According to vdW-DF-cx, rhombohedral ordered In0.8Al0.2P in No. 160 (uniaxial strain ∥ [0001]: +2%) has a theoretical Eg (direct) of 0.906 eV. Measurements on In0.8Al0.2P (P63mc) find a band gap of 1.8 eV (nanostructure, 300 K, broad cathodoluminescence peak assigned to the shell).
According to PBE0, Hg4S2SeTe in P3m1 (remark: doubtful: the run may have ended in a false, metastable or unconverged electronic or spin state) has a theoretical Eg (direct) of 0.768 eV.
According to HSE03, marcasite-type iron diselenide in No. 58 has a theoretical Eg (direct) of 1.995 eV.
At the PBE0@PBE level, elpasolite Cs2NaBiF6 in Fm-3m shows a theoretical Eg (direct) of 7.356 eV.
According to LDA (VWN), orthorhombic BN (boron nitride) in No. 42 has a theoretical Eg (direct) of 4.354 eV. Measurements on BN (hexagonal (h-BN), P63/mmc) find a smallest direct gap of 6.4 eV (film, 300 K, photocurrent spectroscopy).
According to PBEsol, rhombohedral Tl4Cl7 in No. 166 (external pressure of 4 GPa) has a theoretical Eg (direct) of 1.684 eV.
At the GW (G₀W₀@PBE) level, rhombohedral PCl3 (phosphorus(III) chloride) in No. 148 (external pressure of 1 GPa) shows a theoretical Eg (direct) of 6.253 eV.
At the PBE0@PBE level, GaN (gallium mononitride) (external pressure of 10 GPa) shows a theoretical Eg (direct) of 4.007 eV. As measured, GaN (hexagonal, P63mc) at ambient pressure has a band gap of 3.45 eV.